Simulation summary

According to r2SCAN+U, CrLiSiO4 [Cmcm] has a largest atomic moment of 2.42 μB, a magnetisation of 0.00 T and a lead of parallel spins over the best other order of -13 meV per magnetic atom. At the r2SCAN+U level, CuF3 [Fd-3m] shows a largest atomic moment of 1.21 μB, a magnetisation of 0.00 T and a lead of parallel spins over the best other order of -87 meV per magnetic atom. At the r2SCAN level, Al30MnGeO48 [P1] (remark: the magnetic order is undecided) shows a largest atomic moment of 4.02 μB, a magnetisation of 0.09 T and a lead of parallel spins over the best other order of 0.0 meV per magnetic atom. According to r2SCAN, GdMgAlO4 [Pmc21] (remark: the magnetic order is undecided) has a largest atomic moment of 6.87 μB, a magnetisation of 0.00 T and a lead of parallel spins over the best other order of 0.0 meV per magnetic atom. At the r2SCAN level, Ga15MnAs15Se [Cm] (remark: the magnetic order is undecided) shows a largest atomic moment of 3.79 μB, a magnetisation of 0.00 T, a size of the spin polarisation at Fermi level of 0.00 % and a lead of parallel spins over the best other order of -4 meV per magnetic atom. According to r2SCAN, Heusler Co2MnTi has a largest atomic moment of 3.35 μB, a magnetisation of 1.17 T, a size of the spin polarisation at Fermi level of 84 % and a lead of parallel spins over the best other order of 163 meV per magnetic atom. Measurements on Ru2MnSb (Fm-3m) find an ordered moment of 4.4 μB (for Mn, neutron diffraction). At the r2SCAN level, Ru2MnSb [Fm-3m] shows a largest atomic moment of 3.85 μB, a magnetisation of 0.00 T, a size of the spin polarisation at Fermi level of 0.00 % and a lead of parallel spins over the best other order of -13 meV per magnetic atom. According to r2SCAN, GdAg9Au17 [Cm] (remark: the magnetic order is undecided) has a largest atomic moment of 7.04 μB, a magnetisation of 0.00 T, a size of the spin polarisation at Fermi level of 0.00 % and a lead of parallel spins over the best other order of -2 meV per magnetic atom. According to HSEsol, GdAg4Cu4In3Ga4Se16 [P-4] has a largest atomic moment of 7.01 μB and a magnetisation of 0.10 T. According to r2SCAN, V2ScO4 [Fd-3m] (remark: the magnetic order is undecided) has a largest atomic moment of 1.80 μB, a magnetisation of 0.00 T and a size of the spin polarisation at Fermi level of 0.00 %. According to r2SCAN, CuPt5Mn2 [Cmmm] has a largest atomic moment of 4.02 μB, a magnetisation of 0.89 T, a size of the spin polarisation at Fermi level of 17 % and a lead of parallel spins over the best other order of 9 meV per magnetic atom. At the r2SCAN+rVV10 level, Cd4Hg6GdLiTe4Se8 [P1] (remark: the magnetic order is undecided) shows a largest atomic moment of 7.00 μB, a magnetisation of 0.11 T and a lead of parallel spins over the best other order of 0.0 meV per magnetic atom.